DFT results

zirconium nitride, (101̄0)-oriented film, about 8 Å thick, with As for the outermost N; PBEsol; electronic density of states near the Fermi level (within about 0.2 eV) 0.490 states/eV per atom
GeSiN2O (Cm), neutral N vacancy (next to 1 Ge and 2 Si), 30-atom cell; PBE; net spin magnetic moment per cell 1 μ_B; maximum atom-resolved spin moment 0.165 μ_B
HfPtBi (I4mm), (110) surface, 7.2 Å film; PBE; surface formation energy 0.97 J/m²
PdAu2Ag (P2/m); PBEsol; ΔHf -0.08 eV/atom
titanium digermanide, (010)-oriented film, about 11 Å thick, with Si for the outermost Ge; PBE; electronic density of states near the Fermi level (within about 0.2 eV) 0.535 states/eV per atom
ordered MgS₀.₇₅Te₀.₂₅ (P3m1, #156), (112̄0)-oriented surface, 10.4 Å film; rSCAN (remark: doubtful: it includes the strain energy of another functional's geometry); surface formation energy 0.44 J/m²
TiPdSi2 (P21/m); vdW-DF-cx (remark: doubtful: it includes the strain energy of another functional's geometry); ΔHf -0.51 eV/atom
CoCuAl2 (Cmmm); MACE-MPA-0 (machine-learned potential) (remark: without LO-TO splitting); maximum zone-center phonon frequency (no LO-TO splitting) 377 cm⁻¹
bct indium; r2SCAN; cell volume per atom 26.3 Å^3/atom; vs measured: volume 26.14 Å³/atom (diffraction)
HfSnO₄ (P2₁/m, #11); r2SCAN; unit cell dimension a 5.996 Å; unit-cell parameter b 3.449 Å; c-axis lattice parameter 7.185 Å; density ρ 8.647 g cm⁻³; nearest-neighbor distance averaged over all atoms 2.034 Å; β angle of the conventional unit cell 111.0 °
lanthanum oxyiodide (P4/nmm, #129), neutral point defect Va_I, 24-atom cell, from the pure elements; PBE+D3(BJ); defect formation enthalpy ΔHf 3.96 eV
ordered Sn₀.₁₂₅Si₀.₃₇₅Ge₀.₅ (Cm, #8), point defect Al_Si (site 1 of 3), 1 in 12; r²SCAN+SOC (remark: doubtful: it includes the strain energy of another functional's geometry); substitutional energy 0.18 eV
bismuth oxysulfide (I4/mmm, #139), point defect P_O, 1 in 10; MACE-MPA-0 (machine-learned potential); substitutional energy 5.53 eV
InGa2As3 (P3m1), (11-20) surface, 8.2 Å film; PBEsol; computed smallest direct gap 1.087 eV
CsInSe₃ (P2₁/c, #14), (100)-oriented surface, 8.0 Å film; HSE06@PBE; conduction band minimum below the vacuum level 2.56 eV
strontium disilicide (P4₁32, #213), (001)-oriented surface, 8.1 Å film; MACE-MPA-0+D3(BJ) (machine-learned potential); surface formation energy 0.99 J/m²
magnesium oxide, (110)-oriented surface, 9.0 Å film; PBEsol (remark: doubtful: it includes the strain energy of another functional's geometry); surface formation energy 2.53 J/m²; vs measured: MgO (Fm-3m): mean surface energy 1 J/m² (298 K, in vacuum)
scheelite-type hafnium germanate, neutral point defect Oᵢ, 24-atom cell, from the pure elements; SevenNet-l3i5 (machine-learned potential); defect formation enthalpy ΔHf 2.32 eV
Ba₂ZrSnO₆ (Fm3̄m, #225); PBEsol; static relative permittivity 25.7
ordered Mg₀.₆Zn₀.₄O (I4/mmm, #139), (110)-oriented surface, 4.2 Å film; PBEsol; computed smallest direct gap 2.544 eV
In3GaSb4 (Cm); PBE (remark: without LO-TO splitting); maximum zone-center phonon frequency (no LO-TO splitting) 192 cm⁻¹
Ge4Si3C (P3m1), (11-20) surface, 9.4 Å film; r2SCAN; ionisation energy 4.72 eV
Si₂CGe (R3m, #160), neutral point defect Si_C (next to 3 Ge and 1 Si), 32-atom cell, from the pure elements; MACE-MPA-0 (machine-learned potential) (remark: doubtful: it includes the strain energy of another functional's geometry); defect formation enthalpy ΔHf -0.13 eV
ordered Cd₀.₅Zn₀.₅Te (P3m1, #156), point defect Tl_Cd, 1 in 9; PBE (remark: doubtful); net spin magnetic moment per cell 0.396 μ_B; maximum atom-resolved spin moment 0.057 μ_B